{"compound": "TmCuSi(10-12) surface", "space_group": "P6_3/mmc, #194", "method": "RPBE", "nitrogen adsorption energy calculated with the RPBE functional [eV]": -1.05}
{"compound": "germanium (dopant: gallium, concentration: 10^20.6 atoms/cm³, growth temperature: 900 °C)", "method": "HSE (25% exact exchange in Si, 33% in Ge) defect energies with mass action", "log10 hole carrier concentration (cm-3)": 20.60}
{"compound": "HoNiC2(111) surface", "space_group": "Amm2, #38", "method": "RPBE", "DFT-RPBE N2 dissociation barrier relative to the adsorbed molecule [eV]": 2.46, "RPBE activation energy for N2 dissociation from the gas phase [eV]": 2.02, "RPBE dissociative adsorption energy of N2 (adjacent fragments) [eV]": 0.32, "RPBE energy of the N2 dissociation transition state relative to the gas-phase molecule and clean surface [eV]": 2.02, "RPBE molecular adsorption energy of N2 [eV]": -0.43}
{"compound": "HfO2: the (−111) surface of monoclinic HfO2 with 1 Cl, 1 O and 3 H added, structure c4ddad", "method": "PBEsol", "energy relative to the starting structure [eV]": -5.34}
{"compound": "Si: the Si(001) surface with 2 Br and 1 H added, and 2 Si removed, structure 0f21bc", "method": "PBEsol", "energy relative to the starting structure [eV]": 0.05}
{"compound": "TlAlO2", "space_group": "R32, #155", "method": "r2SCAN with spin-orbit coupling", "r2SCAN spin splitting at the valence band maximum [meV]": 0.000, "r2SCAN Rashba coefficient αR at the valence band maximum [eV Å]": 0.00, "r2SCAN spin splitting at the conduction band minimum [meV]": 94, "valence-band-edge valley splitting calculated with r²SCAN [meV]": 0.000}
{"compound": "NdNi4In", "space_group": "F-43m", "method": "r2SCAN meta-GGA", "remark": "4f levels left out", "calculated energy gap [eV]": 0.00}
{"compound": "MgHgGeS4(110) surface", "space_group": "I-4, #82", "method": "r2SCAN meta-GGA", "semilocal ionization energy [eV]": 7.75, "electron affinity (semilocal DFT) [eV]": 5.71}
{"compound": "MgBe2O3", "space_group": "Cmc2_1, #36", "method": "r2SCAN meta-GGA", "magnetic moment per atom [μB per atom]": 0.00}
{"compound": "NaLu2Os", "space_group": "Fm-3m, #225", "method": "r2SCAN+rVV10", "magnetic moment per atom [μB per atom]": 0.00}
{"compound": "Ba2P2S6", "space_group": "P2_1/c, #14", "lab value": "band gap 4.3 eV (powder, 295 K, UV-vis diffuse reflectance)", "method": "HSE06 hybrid DFT", "calculated min. direct gap [eV]": 4.30}
{"compound": "Cu: the Cu(111) surface with 3 O and 3 H added, structure 3d8076", "method": "PBEsol", "energy relative to the starting structure [eV]": -3.43}
{"compound": "1T-PtTe2", "lab value": "PtTe2 (1T monolayer, P-3m1): band gap 0.51 eV (monolayer, film, scanning tunneling spectroscopy)", "method": "rev-vdW-DF2", "calculated energy gap [eV]": 0.00}
{"compound": "MoTe2 (dopant: Nb, doping density: 10^20.52/cm³, growth: 650 °C at anion share 0.3)", "method": "r2SCAN", "remark": "an upper limit", "decimal logarithm of the compensation charge density in cm⁻³": 12}
{"compound": "La2PdZn", "space_group": "Fm-3m, #225", "method": "r2SCAN meta-GGA", "calculated energy gap [eV]": 0.00}
{"compound": "InAlSb2O8", "space_group": "C2/c, #15", "method": "r2SCAN meta-GGA", "atomic volume [Å³ per atom]": 10.9}